Simulation summary

compound  space group  functional  remark  result  expt.
Ag2BeSiS4  I-4, no. 82  G0W0@r²SCAN  -  calculated band gap by G0W0 3.61 eV  -
ErGaF6  Fm-3m  G0W0@r²SCAN  4f levels left out  calculated band gap by G0W0 11.59 eV  -
InAlN2  Pna21  G0W0@r²SCAN  -  calculated band gap by G0W0 3.07 eV  Al0.5In0.5N (alloy, wurtzite, P63mc): optical gap = 2.56 eV (film, sputtered on sapphire, degenerate n-type 10^20-10^21 cm-3, Burstein-Moss shifted)
Zr3N4  Pnma  G0W0 for the filled bands (from r²SCAN, with r²SCAN's spin-orbit coupling)  -  calculated band gap by G0W0 1.94 eV; width of the top group of valence bands by G0W0 5.58 eV; calculated excess of G0W0's gap over the width of the top valence bands -3.64 eV  band gap = 1.8 eV (optical absorption)
Al2O3  Cc  G0W0@r²SCAN  -  calculated band gap by G0W0 7.41 eV  Al2O3 (R-3c): band gap = 9.57 eV (at an unstated temperature, by vacuum ultraviolet spectroscopy)
ScSeS  P-1, no. 2  G0W0@r²SCAN  -  calculated band gap by G0W0 1.95 eV  -
La4Ti3O12  R-3, no. 148  G0W0@r²SCAN  -  calculated band gap by G0W0 4.90 eV  band gap = 3.95 eV (powder, diffuse reflectance onset)
ordered Ga0.875Al0.125As  F-43m, no. 216  G0W0@r²SCAN  -  calculated band gap by G0W0 1.68 eV  -